Simulation summary

We ran vdW-DF3-opt2 on 1T-silicon ditelluride (P3̄m1, trigonal) and found that its volume per atom is 27 Å³/atom.

Measurements on BaGa2As2 (P21/c) find a volume of 25.62 Å³/atom (200 K, diffraction). We ran r²SCAN+rVV10 on the barium gallium arsenide BaGa₂As₂ (P2₁/c, monoclinic) and found that its volume per atom is 25 Å³/atom.

When the Sc-Mo compound ScMo (Pm3̄m, cubic) is calculated with r2SCAN, the volume per atom is 19 Å³/atom.

We ran r2SCAN on the Ir-Au compound Ir₃Au₂ (R3̄m, rhombohedral) and found that its volume per atom is 15 Å³/atom.

We ran r2SCAN on the potassium copper arsenide K₃Cu₃As₂ (R3̄m, rhombohedral) and found that its volume per atom is 24 Å³/atom.

Experiment gives Mn3TeO6 (R-3) a volume of 12.11 Å³/atom (293 K, diffraction). When trimanganese tellurate (R3̄, rhombohedral) is calculated with r²SCANh, the volume per atom is 12 Å³/atom.

When the yttrium scandium oxide YSc₃O₆ (Ia3̄, cubic) is calculated with HSE06, the volume per atom is 13 Å³/atom.

We ran r2SCAN on the radium aluminum oxide Ra₄Al₂O₇ (P2₁/c, monoclinic) and found that its volume per atom is 18 Å³/atom.

We ran r²SCAN+rVV10 on the Zr-Rh-Cu compound Zr₂RhCu (Fm3̄m, cubic) and found that its volume per atom is 17 Å³/atom.

We ran r2SCAN on BeCdSi2P4 (I-4) and found that its volume per atom is 19 Å³/atom.

Experimentally, In3Y (Pm-3m) has a volume of 24.33 Å³/atom (diffraction). We ran r2SCAN on AuCu3-type In₃Y (Pm3̄m, cubic) and found that its volume per atom is 25 Å³/atom.

When GeSiSe₃ (C2/m, monoclinic) is calculated with r²SCAN+D4, the volume per atom is 25 Å³/atom.

When the Pd-Au compound Pd₄Au₃ (Immm, orthorhombic) is calculated with r2SCAN, the volume per atom is 16 Å³/atom.

When the gadolinium zinc aluminum sulfide Gd₃ZnAlS₇ (P6₃, hexagonal) is calculated with r2SCAN, the volume per atom is 21 Å³/atom.

We ran optB88-vdW on Sn₄TeS₃ (Pm, monoclinic) and found that its volume per atom is 28 Å³/atom.

When the yttrium ruthenium aluminum silicide Y₃RuAl₃Si₂ (P6̄2m, hexagonal) is calculated with r2SCAN, the volume per atom is 19 Å³/atom.

When the palladium gallium germanide Pd₄Ga₃Ge (R3, rhombohedral) is calculated with revTPSS, the volume per atom is 15 Å³/atom.

In experiments on Ag2CO3 (P21/m), the volume is 12.57 Å³/atom (diffraction). When Ag2CO3 (P21/m) is calculated with HSE06, the volume per atom is 14 Å³/atom.

In the lab, BaBe2Si2O7 (Pmn21) shows a volume of 11.17 Å³/atom (diffraction). We ran r2SCAN on BaBe2Si2O7 (Pmn21) and found that its volume per atom is 11 Å³/atom.

When the yttrium zinc aluminum germanide YZnAlGe₂ (P3m1, trigonal) is calculated with r2SCAN, the volume per atom is 20 Å³/atom.

We ran r²SCAN+rVV10 on ZnCuAgGeTe₄ (I4̄, tetragonal) and found that its volume per atom is 28 Å³/atom.

Experimentally, TbSb (Fm-3m) has a volume of 29.36 Å³/atom (diffraction). We ran r2SCAN on terbium monoantimonide (Fm3̄m, cubic) and found that its volume per atom is 30 Å³/atom.

When the Ti-W compound TiW (Fd3̄m, cubic) is calculated with r2SCAN, the volume per atom is 16 Å³/atom.

We ran PBEsol on the La-Mg-Ga compound La₃Mg₂Ga₉ (Immm, orthorhombic) and found that its volume per atom is 20 Å³/atom.

When the palladium sulfide Pd₆S (P3̄1c, trigonal) is calculated with r2SCAN, the volume per atom is 15 Å³/atom.

When the lithium gadolinium copper oxide LiGd₄CuO₈ (Cmmm, orthorhombic) is calculated with r2SCAN, the volume per atom is 13 Å³/atom.

When the Y-Ru-In compound Y₄RuIn₃ (Im3̄m, cubic) is calculated with r2SCAN, the volume per atom is 25 Å³/atom.

In the lab, AlScCO (R-3m) shows a volume of 11.55 Å³/atom (293 K, diffraction). When AlScCO (R3̄m, rhombohedral) is calculated with rev-vdW-DF2, the volume per atom is 12 Å³/atom.

When the Ir-Pt compound Ir₅Pt₄ (I4/mmm, tetragonal) is calculated with r2SCAN, the volume per atom is 15 Å³/atom.

In experiments on BaZnO2 (P3121), the volume is 16.84 Å³/atom (diffraction). We ran B3LYP on barium zinc oxide (P3₁21, trigonal) and found that its volume per atom is 17 Å³/atom.

We ran r²SCAN+rVV10 on Bi₃OTe₃ (P6₃/m, hexagonal) and found that its volume per atom is 32 Å³/atom.

We ran r²SCAN+rVV10 on the cadmium zinc sulfide Cd₄ZnS₅ (Cmc2₁, orthorhombic) and found that its volume per atom is 24 Å³/atom.